WC gives Ni2Ag3Cu2Ga (Pmmm) (at p = 9 GPa) an electronic DOS g(EF) of 0.282 states/eV per atom.
DFT (PBE) predicts that cubic perovskite CaFeO3 (Pm-3m) has a volume of 10.8 Å^3/atom.
DFT (PBEsol) gives Pb3Hg2Te5 (C2/m) ((100)-plane biaxial strain: -1.2%) a cell parameter a of 14.75 angstrom, a b-axis length of 4.402 angstrom, a c of 10.68 angstrom, a crystallographic density Dx of 9.072 g/cm³, an average nearest-neighbour interatomic distance of 3.069 angstrom and a minimum first-shell coordination distance d_min of Pb of 3.162 angstrom.
DFT (PBE) predicts that RuPd2NiGe4 (Pm) has a volume of 15.7 Å^3/atom.
DFT (PBEsol) gives NaCuS (P4/nmm) ((001)-plane biaxial strain: +2%) a cell parameter a of 3.940 angstrom, a c of 6.479 angstrom, a crystallographic density Dx of 3.917 g/cm³, an average nearest-neighbour interatomic distance of 2.562 angstrom, a minimum first-shell coordination distance d_min of S of 2.415 angstrom and a distance from sulfur to the furthest atom in its first coordination sphere of 2.415 angstrom.
SevenNet-l3i5 (machine-learned potential) gives RhCo (P-6m2) ((10-10) plane strained biaxially by +2.4%, remaining dimensions unchanged) a lowest zone-center optical phonon frequency (negative if imaginary) of 117.3 cm-1.
RPBE gives 3C-SiC (+1.2% [001] uniaxial strain) a volume of 10.7 Å^3/atom. As measured, unstrained SiC (F-43m) has a volume of 10.35 Å³/atom (diffraction).
MACE-MPA-0 (machine-learned potential) predicts that Hf2ZrTiN4 (Pmm2) has a ΔHf of -1.77 eV atom⁻¹.
r2SCAN meta-GGA predicts that PdIr3GeSi (Pmma) (at p = 12 GPa) has a DOS within ~0.4 eV of EF of 0.491 states/eV per atom.
DFT (PBEsol) gives Fe7O8 (R-3m) (-3% uniaxial strain along [0001]) (remark: doubtful) an average nearest-neighbour interatomic distance of 2.065 angstrom and a minimum first-shell coordination distance d_min of Fe of 2.041 angstrom.
DFT (PBE) gives SnO2 (P3_121) a theoretical lowest direct band-gap energy E_dir of 1.958 eV. As measured, SnO2 (P42/mnm) has a band gap of 3.7 eV (n-type).
vdW-DF2 predicts that AlCu (P-6m2) has a lowest zone-center optical phonon frequency (negative if imaginary) of 158.9 cm-1.
DFT (PBE) predicts that In2GaAs3 (I-4m2) ((001)-plane biaxial strain: -0.8%) has a total energy per atom referenced to zero strain of 1.010 meV per atom and an average in-plane stress (tensile positive) of -0.650 GPa.
DFT (PBE) gives double perovskite Cs2NaLaCl6 a Hill-averaged Poisson ratio of 0.283, a speed of sound (longitudinal, polycrystalline) of 3.018 km s⁻¹, a transverse elastic wave velocity in the polycrystal of 1.661 km s⁻¹ and a Debye temperature ΘD from the average sound velocity of 168.9 K.
HSE03 predicts that ScAlO3 (Cm) has a theoretical lowest direct band-gap energy E_dir of 4.626 eV.
DFT (PBE) gives Sr2TiSnO6 (I4/m) (+2% [001] uniaxial strain) a ⟨ε⊥⟩ of -0.587 %.
DFT (PBE) predicts that TiTaO4 (Cmmm) has a DOS within ~0.2 eV of EF of 0.520 states/eV per atom, a spin polarization P close to the Fermi level of 58.93 % and a maximum spin magnetic moment on a single atom of 0.509 μB.
DFT-LDA gives alpha-SnS an electron effective mass of 0.18 mₑ. In experiments on SnS (Pnma), the electron mass is 0.45 m_e (density-of-states, approximate).
DFT (PBEsol) predicts that LiSrGaP2 (I-4m2) has a lowest zone-center optical phonon frequency (negative if imaginary) of 82.98 cm-1.
PBE+U predicts that RuFeCd2O6 (Cmcm) has a cell parameter a of 9.638 angstrom, a b-axis length of 12.94 angstrom and a c of 5.642 angstrom.
DFT (PBEsol) gives a two-dimensional (2D) nanosheet of TaWSe4 (+0.75% equibiaxial in-plane strain) a DOS within ~0.2 eV of EF of 0.535 states/eV per atom, a total energy per atom referenced to zero strain of 1.217 meV per atom and a mean normal membrane stress (tension positive) of 0.973 N/m.
DFT (PBE) predicts that Zr4CN3 (Cmmm) ((001) plane strained biaxially by +1.5%, remaining dimensions unchanged) has a DOS within ~0.2 eV of EF of 0.295 states/eV per atom, a total energy per atom referenced to zero strain of 9.433 meV per atom and an average in-plane stress (tensile positive) of 8.107 GPa.
DFT-LDA gives HfWO4 (P2_1/c) a minimum first-shell coordination distance d_min of Hf of 2.035 angstrom and a distance from hafnium to the furthest atom in its first coordination sphere of 2.125 angstrom.
DFT-LDA predicts that FeS (P4/nmm) ((001) plane strained biaxially by +1.6%, remaining dimensions unchanged) has a DOS within ~0.2 eV of EF of 0.542 states/eV per atom, an average Fermi velocity of 2.919 10⁵ m/s, a total energy per atom referenced to zero strain of 6.523 meV per atom and an average in-plane stress (tensile positive) of 4.291 GPa.
r2SCAN+D3(BJ) predicts that PtSeTe (P3m1) (P3m1-type order, 75% pairs of dissimilar atoms) has a ΔHf of -0.41 eV atom⁻¹.
DFT (PBE) predicts that GaYN2 (P3m1) has a lowest zone-center optical phonon frequency (negative if imaginary) of 118.2 cm-1.
r2SCAN meta-GGA predicts that Sr2FeNbO6 (P4/mmm) (+4.5% biaxial strain in the (110) plane, other dimensions held) has an average nearest-neighbour interatomic distance of 2.157 angstrom, a minimum first-shell coordination distance d_min of Nb of 1.986 angstrom and a distance from niobium to the furthest atom in its first coordination sphere of 2.027 angstrom.
rVV10 predicts that ScSnGeSbSe5 (P3m1) ((0001)-plane biaxial strain: +2%) has a volume of 26.8 Å^3/atom.
HSE06 hybrid DFT predicts that a two-dimensional (2D) nanosheet of ordered W0.5Mo0.5Se2 (uniaxial strain of +0.75% parallel to the shortest primitive vector) (remark: doubtful: the k-points may have missed a band edge, or a crossing of bands) has a CBM depth below vacuum of 3.53 eV.
DFT (PBEsol) predicts that KNaO (F-43m) has a theoretical band gap of 1.80 eV.
DFT (PBEsol) gives Co2PtNi (Cmmm) a ΔHf of -0.02 eV atom⁻¹.
DFT (PBE) predicts that rhombohedral Bi has an elastic stiffness c44 of 6.15 GPa, an orientationally averaged unscreened plasma frequency of 2.197 eV, an in-plane Drude plasma frequency of 2.355 eV, a Hill-averaged Poisson ratio of 0.337, a speed of sound (longitudinal, polycrystalline) of 2.163 km s⁻¹ and a transverse elastic wave velocity in the polycrystal of 1.072 km s⁻¹. When it is measured, the C44 is 10.84 GPa (single crystal, 298 K), the Poisson's ratio is 0.33 (isotropic), the longitudinal speed of sound is 2.18 km/s (bulk (plate) velocity) and the transverse speed of sound is 1.1 km/s (polycrystal, 293 K).